* LuGaGe (space group Imma), on the lattice of LuGaSn: DFT (PBE) mean distance to the nearest neighbour 2.877 Å, mean distance from the Ge site to its 12 nearest neighbours 3.198 Å
* double perovskite LiLa2RuO6, +0.75% uniaxial strain along [010]: DFT (PBE) (remark: not the ground state) lattice constant a 5.550 Å, lattice constant b 5.823 Å, lattice constant c 9.598 Å, density 6.309 g/cm³, mean distance to the nearest neighbour 2.072 Å, shortest distance from Ru to its first shell of neighbours 1.968 Å [observed: LiLa2RuO6 (P21/c): a = 5.556, b = 5.598 Å (powder, 300 K, neutron diffraction, on the paper's own axes)]
* RuCo3N (space group C2): DFT (PBE) net moment 0.8 μB per atom
* GeBiSbS4, atomically thin sheet, +2% uniaxial strain in its plane, at right angles to a shortest lattice vector: DFT-LDA (remark: doubtful) work function 6.3 eV
* Zr8C3N5 (space group Cm): DFT (PBEsol) volume 12 Å³ per atom
* In2Ga2SSe3 (space group P3m1), +1.5% uniaxial strain along [1-100]: GW (G₀W₀@PBEsol) calculated band gap 0.8 eV
* KLuAg8Sb4 (space group C2/m), at 6 GPa: DFT (PBE) lattice constant a 15.99 Å, lattice constant b 4.530 Å, lattice constant c 8.322 Å, density 8.912 g/cm³, mean distance to the nearest neighbour 2.836 Å, shortest distance from K to its first shell of neighbours 3.180 Å
* Cu6SnSb (space group Pmm2), -1.5% uniaxial strain along [001]: PET-OMAD-S (machine-learned potential) energy relative to the unstrained cell 0.783 meV/atom, uniaxial stress, positive in tension -1.128 GPa
* In2AlP3 (space group P3m1): MACE-MPA-0 (machine-learned potential) shear modulus (Hill average) 33.23 GPa, Young's modulus (Hill average) 87.22 GPa, elastic constant C11 131.2 GPa, elastic constant C12 55.25 GPa, elastic constant C13 45.59 GPa, elastic constant C33 142.0 GPa
* tantalum diarsenide (TaAs2) (space group C2/m): DFT (PBE) volume 18 Å³ per atom
* HfTi2Ta3N6 (space group Pmm2), +1.5% uniaxial strain along [001], other dimensions held: AM05 density of states within about 0.4 eV of the Fermi level 0.424 states/eV per atom
* CdHgSTe (space group P3m1), -0.8% biaxial strain in the (0001) plane: DFT (PBEsol) lattice constant a 4.338 Å, lattice constant c 7.219 Å, density 6.672 g/cm³, mean distance to the nearest neighbour 2.599 Å, shortest distance from Cd to its first shell of neighbours 2.513 Å, longest distance from Cd to its first shell of neighbours 2.756 Å
* BaSrV2O6 (space group P-6m2): CHGNet 0.3.0 (machine-learned potential) shear modulus (Hill average) 16.74 GPa, Young's modulus (Hill average) 46.25 GPa, elastic constant C11 107.1 GPa, elastic constant C12 52.75 GPa, elastic constant C13 30.52 GPa, elastic constant C33 143.8 GPa
* MnFe2Ni9 (space group P-3m1), +1.5% biaxial strain in the (0001) plane: DFT (PBE) density of states within about 0.4 eV of the Fermi level 0.802 states/eV per atom, spin polarisation near the Fermi level -37.69 %, largest spin moment on one atom 3.170 μB
* FeNi6Al (space group P4/mmm): SevenNet-0 (machine-learned potential) bulk modulus 186 GPa
* AgHgBiS3 (space group Cc): mBJ hole mass (harmonic mean over directions) 1.039 m_e
* MnNiF4 (space group Cmmm): DFT (PBEsol) (remark: doubtful) mean electron mass 2.40 electron masses
* CdMnTe2 (space group Cm), +1.5% uniaxial strain along [100]: DFT (PBE) (remark: doubtful) hole mass (harmonic mean over directions) 0.312 m_e
* SrEuCuO4 (space group I4mm): DFT (r2SCAN) energy of formation -2.2 eV per atom
* Mn3Ga (space group Pm-3n): DFT (PBEsol) energy of formation -0.1 eV per atom
* cadmium selenide (CdSe), atomically thin sheet: optB88-vdW (remark: without LO-TO splitting) top optical phonon 198 cm⁻¹
* PtNi (space group R-3m): DFT (PBE) density 15.53 g/cm³, mean distance to the nearest neighbour 2.641 Å, lattice constant a 2.715 Å, lattice constant c 12.75 Å, mean distance from the Ni site to its 12 nearest neighbours 2.678 Å
* MoSnS4 (space group P-3m1): rev-vdW-DF2 lowest optical phonon at the zone centre (negative if imaginary) 34.33 cm⁻¹
* WMo3Se2Te6 (space group P-6m2): rev-vdW-DF2 mean electron mass 0.56 electron masses